First-principles data

| crystal | symmetry | case | theory | average volume per atom [Å3/atom] | measured |
|---|---|---|---|---|---|
| La2Hf2O5Se2 | I4/mmm, No. 139 | - | OFR2 | 18.1 | - |
| NiPdHg2 | P4/mmm, No. 123 | - | MS-PBEl | 16.3 | - |
| Ba2ZnBi2 | Ibam, No. 72 | - | DFT-r2SCAN | 38.0 | volume 36.96 Å³/atom (200 K, diffraction) |
| C6F4I2 | P21/c, No. 14 | - | HSE06+D3 | 18.7 | volume 17.39 Å³/atom (180 K, diffraction) |
| PS2 | C2/m, No. 12 | - | HSE06+D3 | 21.4 | - |
| BaSrAg2Au2Sn2Se8 | P2 | - | DFT-HSE06 | 29.0 | - |
| C2H2N2S2 | Pbca, No. 61 | at 4.5 GPa | CHGNet 0.3.0+D3(BJ) (machine-learned potential) | 10.0 | C2H2N2S2 (Pbca) at ambient pressure: volume 14.53 Å³/atom (296 K, diffraction) |
| Ga4Al3In3P4Sb6 | Cm | - | DFT-PBEsol | 26.7 | - |
| Hg6TeS5 | P31m, No. 157 | - | PET-OMat-S+D3(BJ) (machine-learned potential) | 27.4 | - |
| InNbF8 | Amm2, No. 38 | - | r2SCAN+D3(BJ) | 12.2 | - |
| Ti3TaC3 | Cmcm, No. 63 | -1.6% biaxial strain in the (010) plane | DFT-r2SCAN | 11.4 | - |
| AuAlSe2 | R-3m, No. 166 | - | DFT-HSE06 | 23.0 | - |
| NaSrCoH6 | F-43m, No. 216 | - | SCAN | 10.4 | - |
| MgCdHg2Te4 | Pmm2, No. 25 | - | DFT-HSE06 | 34.9 | - |
| TaWS5 | C2/c, No. 15 | at 1.5 GPa | DFT-PBEsol | 20.7 | - |
| B2S2O9 | C2, No. 5 | - | r2SCAN+D3(BJ) | 10.5 | - |